formula; space group; case; functional; remark; top optical phonon [cm⁻¹]; experiment
BaYSe2F; No. 123; -3% equibiaxial strain in (001), other strain components zero; r²SCAN; without LO-TO splitting; 434; -
ordered ZnS0.5Se0.5; No. 115; -; PBEsol; without LO-TO splitting; 315; -
Mg2TiO4; No. 164; -; HSE06; without LO-TO splitting; 789; Mg2TiO4 (alloy, Fd-3m): highest zone-centre phonon = 728 cm⁻¹ (Raman spectroscopy)
CdAs2; No. 98; (110) plane strained biaxially by -3%; r²SCAN; without LO-TO splitting; 263; -
Au2AgGa2; No. 164; -; PET-OMat-S (machine-learned potential); without LO-TO splitting; 175; -
V3Mo5; No. 123; -; PET-OMat-S (machine-learned potential); without LO-TO splitting; 294; -
NiAuSn4; No. 123; -; SevenNet-l3i5 (machine-learned potential); without LO-TO splitting; 114; -
SrOBr; No. 12; -; MACE-MPA-0+D3(BJ) (machine-learned potential); without LO-TO splitting; 954; -
2H-CrS2; P63/mmc; -; rVV10; without LO-TO splitting; 487; -
TiPd2; No. 139; -3% uniaxial deformation along [001]; AM05; without LO-TO splitting; 223; -
Al5P3As2; Cm; -; PBEsol; without LO-TO splitting; 429; -
ordered Sn0.125Ge0.125Si0.75; No. 25; 3 GPa; r²SCAN; without LO-TO splitting; 503; -
La3YO; No. 221; 0.5 GPa; HSE12s; without LO-TO splitting; 267; -
MgPd5; No. 65; -; HSE06; without LO-TO splitting; 253; -
Y3AlO; Pm-3m; -; r²SCAN; without LO-TO splitting; 416; -
CdRh2Al; Fm-3m; on the lattice of CdRh2In; r²SCAN; without LO-TO splitting; 197; -